rev-vdW-DF2 predicts that BiSe3Sn in R-3 has a cell volume per atom of 29.4 Å³/atom.

PBEsol predicts that Zr4NO in I41md (-2% uniaxial strain along [001]) has a cell volume per atom of 15.5 Å³/atom.

In experiments on Si2Y (P6/mmm), the volume is 17.71 Å³/atom (diffraction). MACE-MPA-0 (machine-learned potential) gives Si2Y in Cmcm a cell volume per atom of 19.8 Å³/atom.

PET-OMat-S (machine-learned potential) predicts that Ir2O8TiW in Cmm2 (-1% biaxial strain in the (100) plane) has a cell volume per atom of 11.1 Å³/atom.